DFT results

HSE06 run on RbMgAuTe2 (space group I-4m2, tetragonal) (remark: doubtful) finished: hole mass (harmonic mean over directions) = 0.747 m_e
PBEsol run on Ag2GeSSe2 (space group Cmc21) finished: reflectance at 589 nm = 32.77 %, refractive index at 589 nm = 3.261, extinction coefficient at 589 nm = 1.117, refractive index at 193 nm = 2.029, extinction coefficient at 193 nm = 1.836
SCAN0 run on Xe (space group Im-3m, cubic), under 2 GPa finished: calculated band gap = 8.5 eV; vs observed: Xe (Fm-3m) at ambient pressure: band gap 9.3 eV (6 K, Wannier fit to the exciton series in reflectivity)
PBEsol run on Co3CuNi4 (space group P4/mmm, tetragonal), with the lattice vectors of Co3CuAl4 finished: net moment = 0.9 μB/atom
BEEF-vdW run on IrCu4Ag (space group P3m1, trigonal), +3% strain along [11-20], no Poisson relaxation (remark: doubtful: the average over energy may be far from the value at the Fermi level itself, and can even change the other way) finished: density of states within about 0.2 eV of the Fermi level = 0.584 states/eV per atom
PET-OMat-S (machine-learned potential) run on SrAg2Ga3 (space group P6/mmm, hexagonal) finished: lowest optical phonon at the zone centre (negative if imaginary) = 14.72 cm⁻¹
HSE06 run on YGaCO (space group R-3m, rhombohedral) finished: calculated band gap = 1.6 eV
PBEsol+D3 run on Li2HgSiS2Se2 (space group Fmm2, orthorhombic) finished: calculated band gap = 1.4 eV
SevenNet-0 (machine-learned potential) run on LaF3 (space group P6_3/mmc, hexagonal) finished: volume = 14 Å³/atom; vs observed: volume 13.70 Å³/atom (diffraction)
PET-OMat-S (machine-learned potential) run on YbLa2O4I (space group P4/mmm, tetragonal), (001) biaxial strain, ε = +2% finished: volume = 20 Å³/atom
SevenNet-0+D3(BJ) (machine-learned potential) run on Ca2PbO3 (space group P-3m1, trigonal) finished: elastic constant C44 = 51.48 GPa, Poisson's ratio (Hill average) = 0.263, longitudinal speed of sound in a polycrystal = 5.126 km/s, transverse speed of sound in a polycrystal = 2.907 km/s, elastic Debye temperature = 390.3 K
optB88-vdW run on W2Co3PtNi2 (space group Pmm2) finished: calculated band gap = 0.0 eV
SOGGA run on MgZnLa2Sn2 (space group Immm, orthorhombic) finished: volume = 26 Å³/atom
LDA run on CO2 (space group R-3c, rhombohedral) finished: mean electron mass = 0.74 m_e
PBEsol run on MnAu9Ni2 (space group P4/mmm, tetragonal) finished: density of states within about 0.4 eV of the Fermi level = 0.805 states/eV per atom, spin polarisation near the Fermi level = 5.57 %, largest spin moment on one atom = 4.025 μB
PBEsol run on monoclinic Cu2SiS3, shear strain of +5.4% between the [100] and [010] directions finished: hole mass (harmonic mean over directions) = 0.567 m_e, energy relative to the unstrained cell = 6.594 meV/atom, shear stress = 2.281 GPa